EuPbTi2O6 in P4/mmm | revTPSS | maximum site-projected spin moment 6.312 μ_B
orthorhombic intermetallic NiCuAl in Imm2 | r²SCAN | density of states within about 0.2 eV of the Fermi energy 0.452 states/eV per atom | avg. Fermi velocity vF 6.426 10⁵ m/s
Li2MnCoP2 in P-4m2 | MACE-MPA-0 (machine-learned potential) (remark: without LO-TO splitting) | maximum zone-center phonon frequency (no LO-TO splitting) 357 cm^-1
BrISn, nanosheet | GGA-PBE | calculated lowest direct band-gap energy E_dir 2.653 eV
Ba3NBi in P63/mmc | PBE+D3(BJ) | calculated lowest direct band-gap energy E_dir 0.732 eV
rhombohedral germanium monotelluride, at 1.5 GPa | r²SCAN | cell length a 4.158 Å | c lattice constant 10.72 Å | ρ_calc 6.215 g/cc | avg. NN distance rNN 2.805 Å | minimum distance from Ge to its nearest neighbors 2.805 Å | maximum distance from Ge to its first-shell neighbors 3.204 Å [experimental value: GeTe (R3m) at ambient pressure: density = 6.2 g/cm³; GeTe (rhombohedral, R3m) at ambient pressure: a = 4.17, c = 10.66 Å]
tetragonal ordered Cd0.5Zn0.5O in P4/mmm | revPBE (remark: doubtful) | density of states within about 0.2 eV of the Fermi energy 0.040 states/eV per atom
trigonal Hg3SeTe2 in P-3m1 | MACE-MPA-0 (machine-learned potential) | heat of formation 0.0 eV/atom
orthorhombic AsRuSb in Pmn21, +1% biaxial strain in the (010) plane | GGA-PBE | maximum distance from As to its first-shell neighbors 2.736 Å | strain along the (010) plane normal -0.410 %
trigonal lithium tungsten sulfide LiW3S6 in P-3m1 | GFN1-xTB (tight binding) | atomic volume 16 Å³ per atom
tetragonal rubidium tetrafluoroaluminate (RbAlF4) in P4/mmm | r²SCAN | ΔE (vs. P4/mbm phase) 3.08 meV per atom
tetragonal NdOSbZn in P4/nmm, -0.75% biaxial strain in the (001) plane | DFT-LDA | cell length a 4.021 Å | c lattice constant 9.406 Å | ρ_calc 7.585 g/cc | avg. NN distance rNN 2.481 Å | minimum distance from O to its nearest neighbors 2.291 Å | maximum distance from O to its first-shell neighbors 2.291 Å [experimental value: unstrained NdOSbZn (ZrCuSiAs type, tetragonal, P4/nmm): a = 4.159, c = 9.454 Å (300 K, X-ray diffraction)]
tetragonal ordered W0.5Mo0.5O3 in P4cc | GGA-PBEsol | atomic volume 13 Å³ per atom
hexagonal manganese niobium sulfide MnNbS4 in P-6m2 | PBE+D3(BJ) (remark: not the ground state) | ρ_calc 4.485 g/cc | avg. NN distance rNN 2.370 Å | cell length a 3.198 Å | c lattice constant 11.54 Å | ⟨d⟩ from the Mn site to its 6 NNs 2.296 Å
A15 Ta3Si in Pm-3n | r²SCAN | bulk modulus B0 208 GPa
VFeN2 in P-4m2 | DFT-LDA | magnetization M 0.0 μB/atom